First-principles data

Task: estimate the HSE06@PBE result for YInN₂ [R-3m, #166].
Answer: computed band gap 2.49 eV

Q: What does GGA-PBEsol give for Ni₈CO [P4/mmm, #123] (spin-restricted)?
A: The volume is 10.1 Å³ per atom.

Q: What does LDA (VWN) give for TiNbRu₄PtAl₃ [Amm2, #38]?
A: The computed band gap is 0.00 eV.

Q: What does PET-OMat-S+D3(BJ) (machine-learned potential) give for CuTaS₃ [Pnma, #62] (under biaxial strain of +1.2% in the (001) plane)?
A: The volume is 19.2 Å³ per atom.
As measured, unstrained CuTaS3 (Pnma) has a volume of 19.80 Å³/atom (diffraction).

Q: What does r²SCAN give for zinc-blende Si₀.₅Ge₀.₅ (+2% uniaxial strain parallel to [111]) (remark: doubtful: the k-points may have missed a band edge, or a crossing of bands)?
A: The electron effective mass is 0.27 electron masses.

Q: What does GW (G₀W₀@PBE) give for α-magnesium antimonide?
A: The computed band gap is 0.48 eV.
When Mg3Sb2 (P-3m1) is measured, the band gap is 0.82 eV (0 K).

Q: What does GGA-PBEsol give for a 2D form of TiMoS₂Se₂ (remark: doubtful)?
A: The density of states at the Fermi level is 0.522 states/eV per atom.

Q: What does GGA-PBEsol give for ordered InGa₀.₅Al₀.₅O₃ [Cm, #8]?
A: The shortest distance from O to its first shell of neighbours is 1.766 Å and the longest distance from O to its first shell of neighbours is 1.870 Å.

Q: What does GGA-PBEsol give for CuO [Fm-3m] (at 8 GPa) (remark: without LO-TO splitting)?
A: The highest zone-center phonon is 411 cm⁻¹.
When CuO (monoclinic tenorite, C2/c) at ambient pressure is measured, the highest zone-centre phonon is 633.5 cm⁻¹ (powder, in situ Raman).

Q: What does EAM (force field) give for CoAgCu₂ [R-3m, #166]?
A: The bulk modulus is 124 GPa.

Q: What does HSE06 give for a sheet of Sn2Ge2P2IBr (+0.75% biaxial strain in its plane) (remark: doubtful: the k-points may have missed a band edge, or a crossing of bands)?
A: The electron affinity is 4.07 eV.

Task: estimate the GGA-PBEsol result for Sr2HfSnO6 [I4/m] (-3% biaxial strain in the (001) plane).
Answer: volume 12.8 Å³ per atom

Q: What does optB88-vdW give for LaYPt₄Si₄ [Cmmm, #65] (+1% uniaxial strain parallel to [100])?
A: The density of states within about 0.2 eV of the Fermi level is 0.355 states/eV per atom.

Task: estimate the HSE06 result for a 2D form of indium monoselenide (strained +1% along both in-plane axes) (remark: doubtful: the step to a band edge, which was taken from another method's bands, may not hold here).
Answer: computed band gap 1.96 eV

Task: estimate the EAM (force field) result for Ag₃Au₅ [I4/mmm, #139] (under biaxial strain of -1% in the (110) plane).
Answer: volume 16.7 Å³ per atom

Task: estimate the MACE-MPA-0 (machine-learned potential) result for InNaO [P-42m].
Answer: lowest optical phonon at the zone centre (negative if imaginary) -96.20 cm⁻¹

Task: estimate the MEAM (force field) result for Fe₇Co₄Ni₃ [P4/mmm, #123].
Answer: volume 11.6 Å³ per atom

Task: estimate the WC result for tin [P4/nmm, #129] (-2% uniaxial strain parallel to [001]).
Answer: computed band gap 0.00 eV
As measured, unstrained Sn (Fd-3m) has a band gap of 0 eV (at an unstated temperature).

Q: What does r²SCAN give for Al₂AsN [P4/mmm, #123] (-1.5% uniaxial strain parallel to [100])?
A: The lowest optical phonon at the zone centre (negative if imaginary) is -342.6 cm⁻¹.

Q: What does WC give for BaHg₂As₂ [I4/mmm, #139]?
A: The formation energy is -0.58 eV per atom.

Q: What does PET-MAD-S 1.6 (machine-learned potential) give for BaPbF₂Cl₂ [R-3m, #166]?
A: The volume is 25.8 Å³ per atom.

Task: estimate the GGA-PBEsol result for Ag₅CuSn₂ [Pm, #6] (-0.5% uniaxial strain parallel to [001]).
Answer: density of states within about 0.2 eV of the Fermi level 0.262 states/eV per atom

Q: What does GGA-PBEsol give for Ga₂AlP₃ [I-4m2, #119] (at the lattice parameters of Ga₂AlAs₃)?
A: The shear modulus (Hill average) is 45.00 GPa, the Young's modulus (Hill average) is 102.8 GPa, the elastic constant C11 is 113.3 GPa, the elastic constant C12 is 5.33 GPa and the elastic constant C13 is 25.25 GPa.

Q: What does GGA-PBEsol give for D03-ordered triiron aluminide?
A: The magnetic moment is 1.49 μB per atom.
Measurements on Fe3Al (Fm-3m) find a saturation moment per atom of 1.3 μB.